Simulation summary

Formula; Space group; Method; Remark; top zone-centre optical mode [cm-1]; measured
NdZnSbO; P4/nmm, no. 129; DFT (r2SCAN); without LO-TO splitting; 441; -
SnS2; R-3m, no. 166; r2SCAN+rVV10; without LO-TO splitting; 352; SnS2 (P-3m1): highest zone-centre phonon 339 cm⁻¹ (single crystal, room-temperature far-infrared reflectivity)
HgBi2; P-3m1, no. 164; r2SCAN+rVV10; without LO-TO splitting; 100; -
Mg3Al2N4; C2/c, no. 15; DFT (r2SCAN); without LO-TO splitting; 799; -
NiPd(BO3)2; R-3, no. 148; r2SCAN+U; without LO-TO splitting; 1281; -
Lu6IrO12; R-3, no. 148; DFT (r2SCAN); without LO-TO splitting; 714; -
AlCrW2O8; P2/c, no. 13; r2SCAN+U; without LO-TO splitting; 839; -
TiNbF6; I4/mmm, no. 139; r2SCAN+U; "has imaginary modes; without LO-TO splitting"; 547; -
ZnBeS2; I-42d; DFT (r2SCAN); without LO-TO splitting; 557; -
K2Cd(SeO3)2; R-3m; DFT (r2SCAN); without LO-TO splitting; 820; -
TbSF; P4/nmm; DFT (r2SCAN); without LO-TO splitting; 370; -
BaTiO3; P21/m, no. 11; DFT (r2SCAN); without LO-TO splitting; 812; BaTiO3 (P4mm): highest zone-centre phonon 519 cm⁻¹ (polycrystal, Raman)
BaZrSi2O7; P21/c, no. 14; DFT (r2SCAN); without LO-TO splitting; 1094; -
ferroelectric LiNbO3; R3c, no. 161; DFT (r2SCAN); without LO-TO splitting; 889; LiNbO3 (R-3): highest zone-centre phonon 738 cm⁻¹ (powder, Raman scattering)
TiV2O6; Cm, no. 8; r2SCAN+U; without LO-TO splitting; 841; -
MnB4; Immm, no. 71; DFT (r2SCAN); "has imaginary modes; without LO-TO splitting"; 991; -